PdTa4S8 (P63/mmc)
functional: r²SCAN
bulk modulus K: 80 GPa

Pd6CuSn2 (P42/mnm)
functional: r²SCAN
bulk modulus K: 164 GPa

nickel(II) tungstate (P2/c)
functional: r2SCAN+U+rVV10
bulk modulus K: 181 GPa
experiment: bulk modulus 137 GPa (monoclinic wolframite, powder, high-pressure synchrotron XRD)

ThTc4Ge2 (Pnnm)
functional: r²SCAN
bulk modulus K: 203 GPa

Ca4Rh7As6 (Im-3m)
functional: r²SCAN
bulk modulus K: 122 GPa

CePt8 (I4/mmm)
functional: r²SCAN
bulk modulus K: 227 GPa

BaCoN (Pnma)
functional: r²SCAN
bulk modulus K: 54 GPa

YbPtInGa (Cmc21)
functional: r²SCAN
bulk modulus K: 88 GPa

ZnTiN2 (Cc)
functional: r2SCAN+rVV10
bulk modulus K: 172 GPa

Ba2ZrNbO6 (R-3)
functional: r²SCAN
bulk modulus K: 117 GPa

Ir6ZnAl5 (P-3m1)
functional: r²SCAN
bulk modulus K: 250 GPa

NdCu4P2 (Pnnm)
functional: DFT-LDA
bulk modulus K: 148 GPa

Mn4ScN5 (Immm)
functional: r²SCAN
bulk modulus K: 197 GPa

B1 cadmium(II) sulfide
functional: r2SCAN+rVV10
bulk modulus K: 86 GPa
experiment: CdS (hexagonal, P63mc): bulk modulus 59 GPa (polycrystal, 293 K)

orthorhombic copper metagermanate
functional: r2SCAN+U+rVV10
bulk modulus K: 66 GPa
experiment: bulk modulus 40 GPa (energy-dispersive synchrotron X-ray diffraction)

Cr2Hf2VReO16 (P-1)
functional: r2SCAN+rVV10
bulk modulus K: 32 GPa